Computed values

According to MACE-MPA-0 (machine-learned potential), NbS4Se2Sn2 (C2/m) (remark: doubtful: it includes the strain energy of another functional's geometry) has a formation energy of -0.51 eV/atom.
According to DFT-PBEsol, C3Lu8N (R-3m) has a formation energy of -0.61 eV/atom.
At the DFT (r2SCAN) level, Co4Ge6SiSn (Cm) shows a formation energy of -0.01 eV/atom.
As measured, PdSn4 (Ccce) has a formation enthalpy of -135 kJ/mol, or -0.2798 eV/atom. According to DFT (r2SCAN), PdSn4 (Ccce) has a formation energy of -0.15 eV/atom.
According to WC, barium yttrium oxide (Fd-3m) has a formation energy of -3.49 eV/atom.
At the vdW-DF2 level, Mg4O7Zn3 (Imm2) (remark: doubtful: it includes the strain energy of another functional's geometry) shows a formation energy of -2.41 eV/atom.
As measured, FeGa3 (P42/mnm) has a formation enthalpy of -99.2 kJ/mol (powder, 298 K, direct synthesis calorimetry). According to hybrid DFT (HSE06), iron trigallide (P4_2/mnm) (remark: doubtful: it includes the strain energy of another functional's geometry) has a formation energy of 0.05 eV/atom.
According to DFT (r2SCAN), Al2Ba3GeSi (C2/c) has a formation energy of -0.52 eV/atom.